First-principles data

layered Li2MnO3 in C2/m by r²SCAN -> calculated E_CBM − E_VBM over the mesh k-points only (may exceed the true E_g, taken as 0 if below 0.1 eV) 2.30 eV
Sr6N2BiAs in Fm-3m by PET-OMAD-S (machine-learned potential) -> polycrystalline longitudinal sound velocity 4.344 km s⁻¹, S-wave velocity of the polycrystalline material 2.856 km s⁻¹, Debye temperature (elastic) 311.8 K
Pt2Ni2SiGe3 in No. 6, +1.2% uniaxial strain parallel to [010] by PBE -> atomic volume 15 Å³/atom
K2Li3GaO4 in No. 14 by PET-OMat-S+D3(BJ) (machine-learned potential) -> atomic volume 12 Å³/atom
SiGe2N4 in I-42d, -1.5% biaxial strain in the (001) plane by LDA (VWN) -> calculated minimum direct energy gap 2.896 eV
BaCaHf2O6 in No. 6, +1.5% uniaxial strain parallel to [010] by PET-MAD-S 1.6 (machine-learned potential) -> atomic volume 14 Å³/atom
TaN in P-62m, +1% biaxial strain in the (0001) plane by PET-OMat-S (machine-learned potential) -> atomic volume 12 Å³/atom; vs experiment: unstrained TaN (P-62m): volume = 11.34 Å³/atom (diffraction)
Ba3ZrHf2O9 in No. 164 by r²SCAN -> B_0 168 GPa
AuGaOTe in No. 160, under 2 GPa by LDA -> unit cell dimension a 3.040 angstrom, cell parameter along the c axis 25.80 angstrom, volumetric mass density 9.899 g/cc, mean nearest-neighbour distance 2.457 angstrom, average Au-site bond length (12 nearest neighbors) 3.142 angstrom
NiCO3 in No. 167 by MS2 -> net magnetic moment μ 0.0 μ_B/atom
As2Se3, ultrathin sheet, uniaxially strained by -1.6% along a shortest lattice vector by PET-MAD-S 1.6 (machine-learned potential) (remark: doubtful: it relaxed to a cell whose proportions differ from the given one's by over 8%) -> total energy per atom referenced to zero strain 0.314 meV/atom, in-plane uniaxial stress (+ tensile, − compressive) -0.120 N/m
Ta3VO10 in Pm by PBE -> E_form -2.7 eV/atom
ilmenite-type SnMnO3 in No. 148, under 5 GPa by PBEsol+U -> calculated minimum direct energy gap 1.031 eV
MgZnSe2 in No. 156 by r2SCAN+D3(BJ) -> E_form -1.1 eV/atom
Pt3Ni4Ge3Si in No. 156 by PBEsol -> E_form -0.4 eV/atom
4H-SiC in No. 186, -1.6% uniaxial strain parallel to [0001] by PBE -> calculated minimum direct energy gap 3.377 eV; vs experiment: unstrained SiC (3C, F-43m): smallest direct gap = 6.0 eV (298 K)
Co11Zn6B6 in Pmmm by PBE -> net magnetic moment μ 0.0 μ_B/atom
Li7Ag2N3 in No. 166, +5.4% shear deformation between [1-100] and [0001] by PBE0@PBE -> calculated minimum direct energy gap 2.895 eV
wurtzite AlAs by PBEsol (remark: without LO-TO splitting) -> maximum zone-center phonon frequency (no LO-TO splitting) 357 cm⁻¹; vs experiment: AlAs (zinc blende, F-43m): highest zone-centre phonon = 363 cm⁻¹ (Raman)
MgHfSi2O7 in No. 5, (010) plane strained biaxially by -2.4% by PBE -> total energy per atom referenced to zero strain 9.950 meV/atom, half-trace of the in-plane stress tensor (compression negative) -5.663 GPa
CsRbPdBr5Cl in No. 44 by SevenNet-0 (machine-learned potential) -> atomic volume 35 Å³/atom
NiSi in No. 59, under biaxial strain of +3.6% in the (010) plane, other dimensions fixed by LDA -> calculated E_gap 0.0 eV; vs experiment: unstrained NiSi (Pnma): band gap = 0 eV (metallic, no gap)
Mn3Pt3Ni2 in No. 99 by PBEsol (remark: not the ground state) -> E_form 0.0 eV/atom
In2GaAl3N6 in No. 157, +2.4% [0001] uniaxial strain, lateral dimensions fixed by PBE -> mean nearest-neighbour distance 1.971 angstrom, shortest N nearest-neighbour distance 1.913 angstrom, maximum first-shell bond length around nitrogen 2.222 angstrom